Computed values

According to DFT (LDA), TiOF2 (P4/mmm) has a lattice parameter along the a axis of 3.856 Å, a lattice parameter c of 3.645 Å, a density ρ of 3.121 g cm⁻³, an avg. NN distance rNN of 1.875 Å, a minimum first-shell coordination distance d_min of O of 1.822 Å and a largest O–ligand distance in the first coordination shell of 1.822 Å. Measurements on TiOF2 (cubic, Pm-3m) find a density of 3.09 g/cm³ (X-ray diffraction).

According to PBE+D3(BJ), SrC2N2Se2 (C2/c) (-1.2% [001] uniaxial strain) (remark: doubtful) has a hole effective mass (harmonic mean over directions) of 2.215 mₑ.

According to DFT (LDA), WMoS4 (P-6m2) has a computed minimum vertical band gap of 1.609 eV. Experiment gives WMoS4 (alloy, P63/mmc) a smallest direct gap of 1.85 eV (photoluminescence).

According to r2SCAN+D3(BJ), HfSnSSe3 (P3m1) (under biaxial strain of -2% in the (0001) plane) has a strain component in the direction normal to (0001) of 1.144 %.

According to DFT-PBE, Ga2AlSb3 (P3m1) has a C44 of 23.01 GPa.

According to DFT-r2SCAN, Hf4C3N (Pm-3m) has a Poisson's ratio (Voigt–Reuss–Hill average) of 0.187, a polycrystalline P-wave velocity of 6.468 km/s, an isotropic aggregate VS of 4.013 km/s and a ΘD (elastic) of 572.4 K.

At the DFT-PBE level, LiPt6Pd (P4/mmm) shows a formation energy from the elements of -0.21 eV per atom.

According to DFT-r2SCAN, NiHg4 (Im-3m) (at 3 gigapascals) has a computed band gap of 0.00 eV.

According to SevenNet-l3i5 (machine-learned potential), CoZn5O6 (P3m1) has a lowest ω_opt(Γ) (< 0 if imaginary) of 46.74 1/cm.

At the PBE0@PBE level, rock-salt RbBr (Fm-3m) (+1% biaxial strain in the (001) plane) shows a computed band gap of 6.20 eV. Experiment gives unstrained RbBr (NaCl structure, Fm-3m) a band gap of 7.2 eV.

According to DFT (LDA), fluorite-type CoSi2 (Fm-3m) (+1% biaxial strain in the (001) plane) has a lowest ω_opt(Γ) (< 0 if imaginary) of 331.9 1/cm.

According to PBE0@PBE, SnGe3HfSiN8 (Pm) (-0.75% [100] uniaxial strain) has a computed minimum vertical band gap of 3.499 eV.

At the DFT-PBEsol level, Fe6PtNi (P4/mmm) shows a density of states N(E) averaged over approximately EF ± 0.2 eV of 0.990 states/eV per atom, a spin polarization around the Fermi energy of -58.92 % and a largest single-site spin moment (m_max) of 2.674 μB.

According to rev-vdW-DF2, MoVTe2Se2 (P3m1) ((0001) plane strained biaxially by +1.5%, remaining dimensions unchanged) has a magnetic moment per atom of 0.13 Bohr magnetons per atom.

At the DFT-HSE06 level, Zr3TiO8 (I-42m) shows a computed minimum vertical band gap of 5.106 eV.

According to DFT-PBE, cubic perovskite SrTiO3 (+0.5% [001] uniaxial strain) has a computed band gap of 1.79 eV. As measured, unstrained SrTiO3 (cubic perovskite, Pm-3m) has a band gap of 3.2 eV.